First-principles data

Task: estimate the PET-OMat-S (machine-learned potential) result for Mg3Cu2Zn [No. 65].
Answer: atomic volume 16.2 Å³ per atom

Q: What does SevenNet-l3i5 (machine-learned potential) give for CsRb2InBr3Cl [No. 6] ((001)-plane biaxial strain: -0.8%)?
A: The atomic volume is 42.1 Å³ per atom.

Q: What does r2SCAN-L give for Mg2S3O [No. 4]?
A: The atomic volume is 16.2 Å³ per atom.

Q: What does HISS give for ScCu2Zn [Fm-3m]?
A: The atomic volume is 14.9 Å³ per atom.

Q: What does GFN1-xTB (tight binding) give for zirconium trisulfide (ZrS3) [No. 11] (ε_[100] = +1.5%, uniaxial) (remark: doubtful: it relaxed to a cell whose proportions differ from the given one's by over 8%)?
A: The atomic volume is 19.1 Å³ per atom.

Q: What does PET-OMat-S+D3(BJ) (machine-learned potential) give for MgZn3O4 [I-42m] (-0.5% uniaxial strain along [100])?
A: The atomic volume is 12.1 Å³ per atom.

Q: What does HSE give for MgLuNO [No. 51]?
A: The atomic volume is 13.7 Å³ per atom.

Q: What does r2SCAN+rVV10 give for gamma-tungsten(VI) oxide (ε_[100] = -1%, uniaxial)?
A: The atomic volume is 12.8 Å³ per atom.
Experiment gives unstrained WO3 (P21/c) a volume of 13.24 Å³/atom (diffraction).

Task: estimate the SG4 result for InGa4Sb5 [No. 160].
Answer: atomic volume 29.6 Å³ per atom

Q: What does AM05 give for lithium iodate (LiIO3) [No. 173] (under 10 GPa)?
A: The atomic volume is 11.0 Å³ per atom.
When LiIO3 (P63) at ambient pressure is measured, the volume is 13.44 Å³/atom (diffraction).

Q: What does HSE06+D3(BJ) give for TiMoS3Se [P3m1] (+2.25% uniaxial strain along [11-20])?
A: The atomic volume is 18.1 Å³ per atom.

Task: estimate the vdW-DF-cx result for Ag2PdF3Br [No. 38].
Answer: atomic volume 17.4 Å³ per atom